[HSE06 hybrid DFT] Pb₄V₂O₄(Se₂O₅)(SeO₃)₄ [Fdd2]: average volume per atom = 16 Å³/atom; vs experiment: volume = 15.07 Å³/atom (296 K, diffraction)
[r2SCAN+D4] chalcopyrite ZnSnAs₂ [I-42d]: average volume per atom = 25 Å³/atom; vs experiment: volume = 25.04 Å³/atom (diffraction)
[PBE+D3] YInO₃ [P6₃cm]: average volume per atom = 14 Å³/atom; vs experiment: volume = 13.86 Å³/atom (diffraction)
[revPBE+D3] 1T-SnSe₂: average volume per atom = 25 Å³/atom; vs experiment: volume = 25.74 Å³/atom (diffraction)
[optB88-vdW] Sr2CdGe2OS6 [P-421m]: average volume per atom = 24 Å³/atom
[r2SCAN meta-GGA] zircon LuVO₄: average volume per atom = 13 Å³/atom; vs experiment: volume = 12.80 Å³/atom (298 K, diffraction)
[RPBE] Cu₃PS₄ [Pmn2₁]: average volume per atom = 18 Å³/atom; vs experiment: volume = 17.52 Å³/atom (diffraction)
[GGA-PBE] GdAs [Fm-3m]: average volume per atom = 26 Å³/atom; vs experiment: volume = 25.08 Å³/atom (diffraction)
[r2SCAN, at 300 K with vibrations] wulfenite (PbMoO₄) [I4₁/a]: average volume per atom = 15 Å³/atom; vs experiment: volume = 14.88 Å³/atom (diffraction)
[rev-vdW-DF2] D03 Fe3Ga [Fm-3m]: average volume per atom = 12 Å³/atom; vs experiment: Fe3Ga (Pm-3m): volume = 12.45 Å³/atom (diffraction)
[r2SCAN+D4] PdSe [P4₂/mbc]: average volume per atom = 20 Å³/atom; vs experiment: volume = 19.50 Å³/atom (153 K, diffraction)
[r2SCAN+D3] Ni₂NbAl [Fm-3m]: average volume per atom = 13 Å³/atom
[rVV10] BaZnOS [Cmcm]: average volume per atom = 20 Å³/atom; vs experiment: volume = 19.47 Å³/atom (240 K, diffraction)
[r2SCAN+D4] MgAl2O4 spinel [Fd-3m]: average volume per atom = 9 Å³/atom; vs experiment: volume = 9.42 Å³/atom (diffraction)
[vdW-DF3-opt2] L12 YPd₃: average volume per atom = 17 Å³/atom; vs experiment: volume = 16.83 Å³/atom (diffraction)
[r2SCAN meta-GGA] rock-salt CaO [Fm-3m]: average volume per atom = 14 Å³/atom; vs experiment: volume = 13.91 Å³/atom (diffraction)
[rev-vdW-DF2] BaTiSi3O9 [P-6c2]: average volume per atom = 14 Å³/atom; vs experiment: volume = 13.31 Å³/atom (diffraction)
[vdW-DF2] In2Te3 [Imm2]: average volume per atom = 41 Å³/atom; vs experiment: In2Te3 (F-43m): volume = 35.18 Å³/atom (diffraction)
[GGA-PBEsol] BaH2 [Pnma]: average volume per atom = 18 Å³/atom; vs experiment: volume = 18.54 Å³/atom (diffraction)
[GGA-PBEsol] CsBi₃Se₅ [Pnma]: average volume per atom = 32 Å³/atom; vs experiment: volume = 32.86 Å³/atom (293 K, diffraction)
[revTPSS] TiBr₂ [P-3m1] (remark: it relaxed far from the starting structure): average volume per atom = 33 Å³/atom
[LAK] RbSc(SeO₃)₂ [P6₃mc]: average volume per atom = 17 Å³/atom; vs experiment: volume = 16.57 Å³/atom (298 K, diffraction)
[DFT-LDA] zinc-blende GaAs [F-43m]: average volume per atom = 22 Å³/atom; vs experiment: volume = 22.59 Å³/atom (diffraction)
[r2SCAN+D4] Ba₃MgNb₂O₉ [P-3m1]: average volume per atom = 14 Å³/atom; vs experiment: volume = 13.65 Å³/atom (diffraction)